DFT results

LDA (VWN) gives A-type gadolinium oxide (+1% biaxial strain parallel to (0001), zero out-of-plane strain) a magnetic moment per atom of 2.80 μB/atom.
DFT-r2SCAN predicts that orthorhombic MnNiSnO4 in Imma has a magnetic moment per atom of 0.00 μB/atom.
r2SCAN+rVV10 gives MnCrAl2 in Fm-3m a magnetic moment per atom of 1.18 μB/atom.
rSCAN predicts that FeCoNi2 in Cmmm has a magnetic moment per atom of 1.54 μB/atom.
DFT-r2SCAN gives monoclinic Li4Ti5V3O16 in Cm a magnetic moment per atom of 0.25 μB/atom.
DFT-r2SCAN predicts that CsTiCl3 in P63/mmc (-1.5% biaxial strain in the (0001) plane) (remark: doubtful) has a magnetic moment per atom of 0.40 μB/atom.
DFT (LDA) gives tetragonal FePt3 in P4/mmm a magnetic moment per atom of 0.00 μB/atom. Experimentally, Fe0.25Pt0.75 (alloy, Fm-3m) has a saturation moment per atom of 0.94 μB (4.2 K, magnetization).
DFT-r2SCAN gives tetragonal VFe5Co4 in P4/mmm (remark: doubtful) a magnetic moment per atom of 1.97 μB/atom.
DFT-HSE06 gives tetragonal perovskite PbVO3 (in the ferromagnetic phase) a magnetic moment per atom of 0.20 μB/atom.
DFT-PBEsol gives tetragonal TaCoNiSi2 in I-4m2 (in the HfCoNiSi2 lattice) a magnetic moment per atom of 0.16 μB/atom.
DFT-PBEsol gives rhombohedral RuCo in R-3m ([11-20], [0001] shear strain component = +2.25%) (remark: not the ground state; doubtful) a magnetic moment per atom of 0.45 μB/atom.
DFT-PBEsol predicts that orthorhombic TiNbO4 in Pca21 (-3.6% biaxial strain parallel to (100), zero out-of-plane strain) has a magnetic moment per atom of 0.00 μB/atom.
DFT-PBEsol gives D019 Fe3Ge in P63/mmc a magnetic moment per atom of 1.60 μB/atom. Measurements on Fe3Ge (P63/mmc) find a saturation moment per atom of 1.43 μB (Ni3Sn type).
DFT (LDA) gives hexagonal Cr3Fe3Ge2 in P-6m2 a magnetic moment per atom of 0.65 μB/atom.
DFT-PBE gives rhombohedral Sc2FeAl3 in R-3m a magnetic moment per atom of 0.23 μB/atom.
DFT-r2SCAN predicts that orthorhombic AgMnZrO4 in Imma has a magnetic moment per atom of 0.00 μB/atom.